DFT results

[HSE06] GaAsO4 [F-43m]: calculated band gap = 4.99 eV
[PBEsol] wurtzite gallium phosphide [#186], (11-20) biaxial strain, ε = +1.5%: lowest zone-center optical phonon frequency (negative if imaginary) = 76.54 1/cm, κl,avg (300 K) = 93.15 W/(m K), basal-plane (⊥ c) lattice thermal conductivity at room temperature = 95.42 W/(m K), lattice thermal conductivity in the c direction at room temperature = 88.61 W/(m K), isotopically pure lattice thermal conductivity κ_pure at room temperature, averaged over x, y and z = 101.9 W/(m K) [measured: unstrained GaP (F-43m): thermal conductivity 75 W/(m K) (300 K), thermal conductivity 77 W/(m K) (300 K, handbook value); unstrained GaP (zincblende, F-43m): thermal conductivity 110 W/(m K) (298 K)]
[MACE-MPA-0+D3(BJ) (machine-learned potential)] BaZnO2 [P3121], -1.2% uniaxial strain along [0001]: ΔE vs. the undeformed cell = 0.629 meV/atom, uniaxial stress σ (positive in tension) = -0.980 GPa
[SOGGA] In3Ga2AsSb4 [R3m]: lowest zone-center optical phonon frequency (negative if imaginary) = 25.54 1/cm
[WC] Ruddlesden-Popper ZrBa2O4 [#139]: calculated band gap = 3.02 eV
[PBEsol] Ba3SrAu2O4I2 [Cm]: compression modulus = 44 GPa
[HSE06] NiCo2Mo3 [#187] (remark: doubtful): lowest zone-center optical phonon frequency (negative if imaginary) = 17.01 1/cm
[EAM (force field)] PdPtFe2 [#123], +2.4% (001) biaxial strain, out-of-plane dimension fixed (remark: without LO-TO splitting): ω_max(Γ) = 224 1/cm
[AM05+U+SOC] Ga3GdO6 [#146] (remark: doubtful: it includes the strain energy of another functional's geometry): alloy formation enthalpy from the R-3c parent compounds Ga2O3 and Gd2O3 = 48.87 meV/atom
[mBEEF] AlCuPdRh [#216]: volume = 13.0 Å³ per atom
[r2SCAN] Sn4Ga2Pt2SrBa [#38]: density of states N(E) averaged over approximately EF ± 0.2 eV = 0.311 states/eV per atom
[vdW-DF2] HfSSe [#156]: volume = 26.2 Å³ per atom